formula & space group & system & measured & functional & remark & result \\
\hline
zinc-blende silicon carbide & - & - & electronic permittivity 6.52 (3C, 300 K), refractive index 2.65 (cubic, at 589 nm); SiC (phase not stated): size of the birefringence 0.043 (visible) & GGA-PBEsol & - & mean electronic dielectric constant ε$_∞$ 7.069; polarization-averaged long-wavelength refractive index 2.659; birefringence Δn (n$_e$ − n$_o$) 0.000 \\
indium aluminum nitride (InAlN$_2$) & P3m1 & - & - & LDA & doubtful & mean electronic dielectric constant ε$_∞$ 6.069; polarization-averaged long-wavelength refractive index 2.464 \\
S (sulphur) & P3$_1$21 & - & S (Fddd): refractive index 2.038 (native sulphur); S (rhombic, Fddd): size of the birefringence 0.29 (at 589 nm) & GGA-PBEsol & - & mean electronic dielectric constant ε$_∞$ 5.606; polarization-averaged long-wavelength refractive index 2.368; birefringence Δn (n$_e$ − n$_o$) 0.854 \\
sodium lithium hydride (NaLiH$_2$) & P4/mmm & - & - & GGA-PBEsol & - & mean electronic dielectric constant ε$_∞$ 3.642; polarization-averaged long-wavelength refractive index 1.908; birefringence Δn (n$_e$ − n$_o$) -0.014 \\
Al$_3$PAsSb & Imm2 & - & - & GGA-PBE & doubtful & mean electronic dielectric constant ε$_∞$ 10.18; polarization-averaged long-wavelength refractive index 3.190 \\
wurtzite GaN & P63mc & +1.5% uniaxial strain along [11-20], other dimensions held & unstrained GaN (P63mc): electronic permittivity 5.35, refractive index 2.6 (near the band-gap wavelength) & r²SCAN & - & mean electronic dielectric constant ε$_∞$ 5.491; polarization-averaged long-wavelength refractive index 2.343 \\
GaP (gallium(III) phosphide) & - & in the AlP lattice & unstrained GaP (F-43m): electronic permittivity 9.1 (300 K); unstrained GaP (zincblende, F-43m): refractive index 3.452 (300 K) & r²SCAN & - & mean electronic dielectric constant ε$_∞$ 9.447; polarization-averaged long-wavelength refractive index 3.074; birefringence Δn (n$_e$ − n$_o$) 0.000 \\
Al5InSb6 & P31m & - & - & LDA & doubtful & mean electronic dielectric constant ε$_∞$ 12.21; polarization-averaged long-wavelength refractive index 3.494 \\
MgAs2O6 & P42/mnm & - & - & GGA-PBEsol & doubtful & mean electronic dielectric constant ε$_∞$ 4.699; polarization-averaged long-wavelength refractive index 2.168 \\
c-boron nitride & - & pressure: 4.5 GPa & BN (cubic, F-43m) at ambient pressure: electronic permittivity 4.5 (300 K); BN (hexagonal layered (hBN), P63/mmc) at ambient pressure: size of the birefringence 0.9 (single crystal, at 250 nm, optically negative, imaging spectroscopic ellipsometry); BN (zincblende, F-43m) at ambient pressure: refractive index 2.1 (300 K) & r²SCAN & - & mean electronic dielectric constant ε$_∞$ 4.443; polarization-averaged long-wavelength refractive index 2.108; birefringence Δn (n$_e$ − n$_o$) 0.000 \\
AgInS$_2$ (AIS) & I4/mcm & - & AgInS2 (chalcopyrite, I-42d): refractive index 2.5 & r²SCAN & doubtful & mean electronic dielectric constant ε$_∞$ 7.721; polarization-averaged long-wavelength refractive index 2.779 \\
WZ indium(III) phosphide & - & +1% [0001] uniaxial strain & unstrained InP (cubic, F-43m): electronic permittivity 9.6 & PBE+D3(BJ) & doubtful & mean electronic dielectric constant ε$_∞$ 11.74 \\
BeF2 & P6222 & - & BeF2 (phase not stated): refractive index 1.33 (at 590 nm) & GGA-PBE & - & mean electronic dielectric constant ε$_∞$ 1.750; polarization-averaged long-wavelength refractive index 1.323; birefringence Δn (n$_e$ − n$_o$) 0.002 \\
RbBr (rubidium bromide) & Pm$\bar{3}$m & (001) plane strained biaxially by -1% & unstrained RbBr (Fm-3m): electronic permittivity 2.34 (square of refractive index), refractive index 1.553 (powder, at 589 nm, grain immersion in white light) & PBEsol+D3(BJ) & - & mean electronic dielectric constant ε$_∞$ 3.146; polarization-averaged long-wavelength refractive index 1.774; birefringence Δn (n$_e$ − n$_o$) 0.003 \\
YScGaN3 & P3m1 & - & - & GGA-PBE & - & mean electronic dielectric constant ε$_∞$ 9.545 \\
ScInAl2N4 & P3m1 & -3% biaxial strain in the (10-10) plane & - & GGA-PBE & - & mean electronic dielectric constant ε$_∞$ 5.832; polarization-averaged long-wavelength refractive index 2.415 \\
ZrGeO$_4$ (zirconium germanate) & Cmmm & - & - & GGA-PBE & doubtful & mean electronic dielectric constant ε$_∞$ 4.970; polarization-averaged long-wavelength refractive index 2.229 \\
lanthanum yttrium aluminum oxide (LaYAl$_2$O$_6$) & Imm2 & - & - & r2SCAN+D3(BJ) & - & mean electronic dielectric constant ε$_∞$ 4.150; polarization-averaged long-wavelength refractive index 2.037 \\
calcium zinc selenide (CaZn$_3$Se$_4$) & Amm2 & - & - & GGA-PBE & doubtful & mean electronic dielectric constant ε$_∞$ 6.189; polarization-averaged long-wavelength refractive index 2.488 \\
WMoS2Se2 & P-6m2 & +1.5% uniaxial strain along [1-100] & - & PBE+D3(BJ) & doubtful & mean electronic dielectric constant ε$_∞$ 13.11; polarization-averaged long-wavelength refractive index 3.620 \\
Al$_2$AsSb & P$\bar{4}$m2 & - & - & GGA-PBE & doubtful & mean electronic dielectric constant ε$_∞$ 11.11; polarization-averaged long-wavelength refractive index 3.333 \\
sodium lithium hydride (NaLi$_3$H$_4$) & Pmmm & - & - & GGA-PBE & - & mean electronic dielectric constant ε$_∞$ 3.826; polarization-averaged long-wavelength refractive index 1.956 \\
Sn$_2$S$_3$Se & P3m1 & - & - & LDA & doubtful & mean electronic dielectric constant ε$_∞$ 9.776 \\
potassium lanthanum tin oxide (KLaSn$_2$O$_6$) & P4/mmm & - & - & GGA-PBEsol & - & mean electronic dielectric constant ε$_∞$ 4.608; polarization-averaged long-wavelength refractive index 2.147; birefringence Δn (n$_e$ − n$_o$) -0.020 \\